Calculations on VHfO₄ [No. 113] (under biaxial strain of +2% in the (001) plane, other dimensions fixed) with DFT (PBE) yield a DOS near EF (about ±0.4 eV) of 0.378 states/eV per atom, a spin polarisation of the electronic states near the Fermi level of 98.08 % and a highest spin moment of any atom of 1.024 μ_B. With WC, we obtain for In₅AsSb₄ [No. 160] a ΔHf of -0.09 eV per atom. In the lab, LiMg2Ga (Fm-3m) shows a volume of 17.72 Å³/atom (diffraction). With vdW-DF-C09, we obtain for LiMg2Ga [Fm-3m] an average volume per atom of 18.4 Å3/atom. Calculations on Pt2Ni2GeSi3 [Pm] (-2% biaxial strain in the (010) plane) with DFT (PBE) yield a DOS near EF (about ±0.2 eV) of 0.324 states/eV per atom, a strain-induced change in total energy of 7.310 meV per atom and an average in-plane normal stress (+ tensile, − compressive) of -4.218 GPa. When MoSe2 (phase not stated) is measured, the hole mass is 0.67 m_e (monolayer, spin-resolved, lighter of two spin-split valence bands). Calculations on 3R-molybdenum diselenide (+1.5% equibiaxial strain in (0001)) with rev-vdW-DF2 yield a hole effective mass (harmonic mean over directions) of 0.854 m_e, a strain-induced change in total energy of 5.797 meV per atom and an average in-plane normal stress (+ tensile, − compressive) of 2.886 GPa. Calculations on Zr₂HfN₃ [No. 187] (+0.5% equibiaxial strain in (0001)) with AM05 yield a theoretical energy gap of 0.00 eV. With MACE-MPA-0 (machine-learned potential), we obtain for WTiO4 [Cmmm] (remark: doubtful: it relaxed to a cell whose proportions differ from the given one's by over 8%; without LO-TO splitting) a highest phonon wavenumber at q = 0 (without LO–TO splitting) of 666 cm-1. Calculations on Sr2HfSnO6 [I4/m] with DFT-LDA yield an average volume per atom of 13.0 Å3/atom. With DFT (PBEsol), we obtain for a nanosheet of SrSbSe₂H a work function of 4.84 eV. Calculations on In3Al3N4P2 [P3m1] with PBE+D3 (remark: doubtful: it includes the strain energy of another functional's geometry) yield a ΔHf of -0.43 eV per atom. Calculations on YAlGaN3 [P3m1] (on the lattice of YScGaN3) with DFT-LDA yield a hole effective mass (harmonic mean over directions) of 0.496 m_e. Calculations on CoNi4Si10 [R-3m] with SCAN (remark: doubtful: it includes the strain energy of another functional's geometry) yield a ΔHf of -0.39 eV per atom. With DFT (PBE), we obtain for a nanosheet of zirconium disulfide (ZrS₂) (+0.75% uniaxial strain along the shortest lattice vector) (remark: without LO-TO splitting) a highest phonon wavenumber at q = 0 (without LO–TO splitting) of 331 cm-1. With PET-OMAD-S (machine-learned potential), we obtain for AlSc₂YN₄ [No. 8] a wavenumber of the lowest-lying optical phonon at the Brillouin zone centre (negative if imaginary) of 180.3 cm-1. Calculations on SnTiPb₂O₆ [No. 225] (+2% uniaxial deformation along [110]) with mBJ yield a theoretical smallest valence-to-conduction band gap at the same k-point of 3.107 eV. Calculations on a nanosheet of gallium(II) sulfide (GaS) (biaxial strain ε∥ = +4.5%) with DFT (PBE) yield a conduction band minimum below the vacuum level of 4.62 eV.